## BaCd2P2 in No. 164
GW (G0W0 from PBE) results
computed E_gap: 1.14 eV
experiment: band gap = 1.51 eV (extrapolated with Varshni's formula, for 0 K, by photoluminescence)

## SiGe in No. 44, +0.5% biaxial strain in the (010) plane
r²SCAN results
average electron effective mass: 0.26 m₀

## Al3GaP4 in No. 215, +1.6% biaxial strain in the (111) plane
GGA-PBEsol results
remark: doubtful
average electron effective mass: 0.46 m₀

## Zn3Mn in No. 221
SevenNet-0 (machine-learned potential) results
remark: not the ground state
compression modulus: 72 GPa

## Cd2HgZnS4 in No. 156, -2% uniaxial strain along [11-20]
GGA-PBEsol results
lattice parameter a: 4.049 Å
lattice parameter c: 13.38 Å
ρ: 5.495 g/cm3
average nearest-neighbor distance: 2.446 Å
shortest Cd nearest-neighbour distance: 2.500 Å
longest center-to-vertex distance in the Cd coordination polyhedron: 2.521 Å

## CuZn2O3 in No. 156
vdW-DF-C09 results
remark: without LO-TO splitting
maximum zone-center phonon frequency (no LO-TO splitting): 516 cm⁻¹

## Na2NiO2 in No. 71, +1% uniaxial strain along [100]
LDA results
computed direct gap Eg,dir: 0.908 eV

## Sn6SiC5 in Cm
GGA-PBEsol results
E_f: 0.88 eV per atom